Task: estimate the WC result for the (110) face of cesium potassium nickel fluoride (Cs₂KNiF₆) in Fm3̄m (6.3 Å film).
Answer: largest spin moment on one atom 0.787 μB

Task: estimate the PBEsol+SOC result for MoTlOCl4 in C2.
Answer: largest spin moment on one atom 0.767 μB and largest orbital moment on one atom, in size 0.033 μB

Q: What does HSE06+D3(BJ) give for Pt₄S₃Se₇V in Cm?
A: The largest spin moment on one atom is 1.868 μB.

Q: What does DFT-PBEsol give for the (112̄0) face of TiIr₂RhAl₄ intermetallic in R3̄m (4.3 Å film) (remark: not the ground state)?
A: The largest spin moment on one atom is 0.000 μB.

Q: What does DFT-PBEsol give for Ge₁₁N₁₂O₆Re in P1?
A: The largest spin moment on one atom is 0.397 μB.

Q: What does HISS give for chromium bromide (CrBr₂) in P4₂/mnm?
A: The largest spin moment on one atom is 3.737 μB.

Q: What does mBEEF give for silver chromium titanium sulfide (AgCrTiS₄) in I2₁2₁2₁?
A: The largest spin moment on one atom is 3.058 μB.

Task: estimate the HISS result for a (11-20) film of gadolinium oxide (Gd₂O₃) (about 7 Å thick, with Ga for the outermost Gd).
Answer: largest spin moment on one atom 6.864 μB

Q: What does r2SCAN+D3(BJ) give for a neutral H interstitial in AlBr4 in P-1 (30-atom cell) (remark: doubtful)?
A: The largest spin moment on one atom is 0.807 μB.

Task: estimate the HLE17 result for the Y_Mo defect (site 2 of 2) in β′-MoO₃ in P2₁/c (1 in 8).
Answer: largest spin moment on one atom 0.652 μB

Task: estimate the HISS result for hexagonal Gd₂O₂S.
Answer: largest spin moment on one atom 6.930 μB
Measurements on Gd2O2S (P-3m1) find an ordered moment of 6.78 μB (powder, for Gd, 1.8 K, magnetisation plateau above 12 T).

Q: What does DFT-PBEsol give for the Ir_Al defect in aluminum nitride (AlN) (1 in 24) (remark: doubtful: differences from other cells or methods may come from unequal k-meshes, smearings or other settings)?
A: The largest spin moment on one atom is 0.833 μB.

Task: estimate the hybrid DFT (HSE06) result for the (110) face of potassium manganese mercury chloride (K₂MnHgCl₆) in P1̄ (10.8 Å film) (remark: not the ground state).
Answer: largest spin moment on one atom 4.558 μB

Q: What does BEEF-vdW give for calcium manganese iodide (Ca₂MnI₆) in R3̄?
A: The largest spin moment on one atom is 4.402 μB.

Task: estimate the r2SCAN+rVV10 result for the (112̄0) face of lanthanum zinc chromium oxide (La₂ZnCrO₆) in R3̄ (5.5 Å film) (remark: doubtful: the result may have an error that comes from the set-up or the analysis).
Answer: largest spin moment on one atom 1.634 μB

Q: What does DFT (r2SCAN) give for the (110) face of calcium vanadium oxide (CaV₃O₈) in C2/m (9.3 Å film)?
A: The largest spin moment on one atom is 0.625 μB.

Task: estimate the DFT (r2SCAN) result for the (110) face of VRuIrGa intermetallic in F4̄3m (4.2 Å film) (remark: doubtful).
Answer: largest spin moment on one atom 0.116 μB

Task: estimate the hybrid DFT (HSE06) result for a (100) film of EuFSbZn (about 8 Å thick, with Bi for the outermost Sb).
Answer: largest spin moment on one atom 6.859 μB

Task: estimate the DFT (LDA) result for the (100) surface of CaMnOS in Cmc21 (9.4 Å film) (remark: not the ground state).
Answer: largest spin moment on one atom 4.698 μB

Task: estimate the DFT-PBEsol result for the (100) face of U₂Ir₂In intermetallic in P4/mbm (3.8 Å film) (remark: doubtful).
Answer: largest spin moment on one atom 1.637 μB

Q: What does r2SCAN+rVV10 give for the (100) face of rubidium magnesium manganese chloride (RbMgMnCl₆) in C2 (9.8 Å film)?
A: The largest spin moment on one atom is 3.749 μB.

Task: estimate the vdW-DF result for CaMnF6 in P312.
Answer: largest spin moment on one atom 2.657 μB

Task: estimate the DFT-PBEsol result for the (101̄0) face of BaMnP₂Se₈ in P3̄ (5.3 Å film).
Answer: largest spin moment on one atom 3.490 μB

Q: What does vdW-DF-cx give for NiGeO3 in R-3?
A: The largest spin moment on one atom is 1.569 μB.

Q: What does DFT-PBEsol give for the Mo_Ti defect in orthorhombic perovskite CaO₃Ti (12.5% Mo) (remark: doubtful: differences from other cells or methods may come from unequal k-meshes, smearings or other settings)?
A: The largest spin moment on one atom is 0.205 μB.

Task: estimate the hybrid DFT (HSE06) result for nickel oxide (Ni₃O₄) in I4₁/amd (remark: doubtful).
Answer: largest spin moment on one atom 1.888 μB

Q: What does DFT-PBEsol give for Pb substituting for Tl (site 2 of 2) in CoTl2GeO6 in R3 (1 in 8)?
A: The largest spin moment on one atom is 2.617 μB.

Task: estimate the PBEsol+SOC result for AsNi₂O₈P in Imm2.
Answer: largest spin moment on one atom 0.817 μB and largest orbital moment on one atom, in size 0.083 μB

Q: What does LDA+U+SOC give for the (110) face of gadolinium copper oxide (Gd₃CuO₆) in P1̄ (5.9 Å film)?
A: The largest spin moment on one atom is 6.813 μB and the largest orbital moment on one atom, in size is 0.014 μB.

Q: What does DFT-PBEsol give for the Re_Zr defect in zirconium oxide (ZrO₂) in P4₂/nmc (1 in 16) (remark: doubtful: two programs disagree under PBEsol)?
A: The largest spin moment on one atom is 0.555 μB.

Q: What does DFT (LDA) give for magnesium cobalt chromium sulfide (MgCoCrS₄) in Imma?
A: The largest spin moment on one atom is 2.942 μB.

Q: What does DFT-PBEsol give for the As_S defect (site 2 of 2) in strontium calcium sulfide (SrCa₅S₆) in C2/m (1 in 24) (remark: doubtful: two programs disagree under PBEsol)?
A: The largest spin moment on one atom is 0.473 μB.